Calculated properties

AlSCl (space group P3m1), +1.5% uniaxial strain along [1-100], other dimensions held by LDA => energy relative to the unstrained structure 0.941 meV/atom, σ (uniaxial, tension positive) 1.344 GPa
zinc-blende magnesium selenide, biaxial ε_∥ = +1.5%, (111) plane by r2SCAN (remark: without LO-TO splitting) => ω_max(Γ) 268 cm-1
ordered Sr0.5Ca0.5BiO3 (space group R3, No. 146), biaxial ε_∥ = -1.5%, (10-10) plane by revPBE0 => computed E_g (direct) 4.438 eV, energy relative to the unstrained structure 2.819 meV/atom, average in-plane stress (σ_xx + σ_yy)/2 (tensile > 0) -1.974 GPa
Ru5Ni (space group P-6m2), +1.2% uniaxial strain along [1-100] by PBEsol => lowest ω_opt(Γ) (< 0 if imaginary) 83.18 cm-1
gahnite (zinc aluminate), -2.25% axial strain in the [110] direction by r2SCAN (remark: without LO-TO splitting) => ω_max(Γ) 791 cm-1; vs expt.: unstrained ZnAl2O4 (Fd-3m): highest zone-centre phonon 758 cm⁻¹ (single crystal, Raman)
HfTaWMo (space group Pmmm, No. 47) by r2SCAN => mass density 15.26 g/cm3, average nearest-neighbor distance 2.808 Å, lattice constant a 3.258 Å, unit-cell edge length b 4.573 Å, cell parameter along the c axis 4.669 Å, mean distance between the hafnium site and the 8 closest atoms 2.827 Å
AlB2AsPSb (space group Cm, No. 8) by MVS => reciprocal of the direction-averaged inverse hole effective mass 0.284 m0
SrSi2 (space group P63/mmc) by TPSS (remark: doubtful: it includes the strain energy of another functional's geometry) => relative energy E_rel (reference: I41/amd structure) 40.60 meV/atom
BaW2S6 (space group C2/m, No. 12) by HISS+SOC => polycrystalline shear wave velocity 1.937 km s⁻¹, Θ_D (elastic) 221.5 K
VInF3 (space group Pm-3m, No. 221) by HSE06 => computed band gap E_g 2.31 eV
Ta2Si (space group P-3m1), -3% biaxial strain in the (10-10) plane by HSE06 => density of states within about 0.2 eV of the Fermi energy 0.277 states/eV per atom, Fermi-surface average of v_F 6.178 10⁵ m/s, energy relative to the unstrained structure 14.78 meV/atom, average in-plane stress (σ_xx + σ_yy)/2 (tensile > 0) -5.198 GPa
ordered Hg0.25Mg0.75Te0.5Se0.5 (space group Amm2, No. 38) by PBEsol => reciprocal of the direction-averaged inverse hole effective mass 0.259 m0, Voigt–Reuss–Hill shear modulus 13.12 GPa, Young's modulus (Voigt–Reuss–Hill average) 35.68 GPa, highest Γ-point phonon frequency of the simulation cell 290.7 cm-1, energy relative to the composition-weighted average of HgMg3Te4 and HgMg3Se4 in their Amm2 forms 13.96 meV/atom, Hill-averaged Poisson ratio 0.359
BaSr3SbBr5 (space group Imm2, No. 44), biaxial ε_∥ = -0.8%, (010) plane by r2SCAN (remark: without LO-TO splitting) => ω_max(Γ) 153 cm-1
AlB2N2P (space group I-4m2, No. 119), -1.5% axial strain in the [001] direction by DD-RSH-CAM => computed E_g (direct) 2.459 eV
NaLi2Sb (space group Fm-3m, No. 225) by HSE12 => volume 19.5 A^3/atom
Hg5STe4 (space group R3m) by PBEsol => K_0 44 GPa
Sr4SnS5 (space group I4/mmm, No. 139) by r2SCAN+SOC (remark: doubtful: it includes the strain energy of another functional's geometry) => E_f -2.06 eV per atom
InCdVBr6 (space group P312, No. 149) by SevenNet-l3i5 (machine-learned potential) => lowest ω_opt(Γ) (< 0 if imaginary) 31.31 cm-1
NbWRu6Si4 (space group I4/mmm, No. 139) by r2SCAN (remark: without LO-TO splitting) => ω_max(Γ) 424 cm-1
IrPt (space group R-3m, No. 166) by PBEsol (remark: without LO-TO splitting) => ω_max(Γ) 208 cm-1
Ti3AuN (space group Pm-3m) by MS1 => net magnetic moment μ 0.21 μB per atom
Zr2Ti3VC6 (space group P4/mmm, No. 123) by GAM => volume 10.9 A^3/atom
SbGaTe3 (space group P21/m, No. 11) by r2SCAN+D3(BJ) => mass density 5.907 g/cm3, average nearest-neighbor distance 2.698 Å, lattice constant a 8.579 Å, unit-cell edge length b 4.301 Å, cell parameter along the c axis 9.128 Å, ∠(a, c) of the conventional cell 106.5 °
Ba2ScO3F (space group P4/nmm, No. 129), at the lattice parameters of Ba2YO3F by r2SCAN+D3(BJ)-ATM => ⟨ε_∞⟩ 3.496, static refractive index n(0) averaged over directions 1.870, refractive index difference n_e − n_o -0.057
half-Heusler TiIrSb by LDA => volume 18.6 A^3/atom
HfZrMoRh (space group P4mm, No. 99), at 9 gigapascals by r2SCAN => lowest ω_opt(Γ) (< 0 if imaginary) 99.58 cm-1
TiMo2Ga9 (space group Fmmm, No. 69) by PET-OMat-S (machine-learned potential) => E_f -0.17 eV per atom
tetragonal tungstia (space group P4/ncc, No. 130), +2% biaxial (001) strain at constant perpendicular cell length by PBEsol => highest Γ-point phonon frequency of the simulation cell 1045 cm-1, energy relative to the unstrained structure 4.484 meV/atom, average in-plane stress (σ_xx + σ_yy)/2 (tensile > 0) 4.014 GPa
Cd2MgZn3S2Se4 (space group P1) by HSE06 => highest Γ-point phonon frequency of the simulation cell 344.3 cm-1, energy relative to the composition-weighted average of CdZn2SSe2 and CdMg2SSe2 in their Imm2 forms 3.597 meV/atom
Rh3Sb (space group I4/mmm, No. 139) by PBEsol => computed band gap E_g 0.00 eV
scheelite-type yttrium vanadate, biaxial ε_∥ = -1%, (100) plane by r2SCAN => lowest ω_opt(Γ) (< 0 if imaginary) 153.9 cm-1, ⟨ε_∞⟩ 4.629, static refractive index n(0) averaged over directions 2.151; vs expt.: unstrained YVO4 (tetragonal, I41/amd): refractive index 2.1 (single crystal, average index)
LaScAs (space group P4/nmm) by LDA => volume 23.3 A^3/atom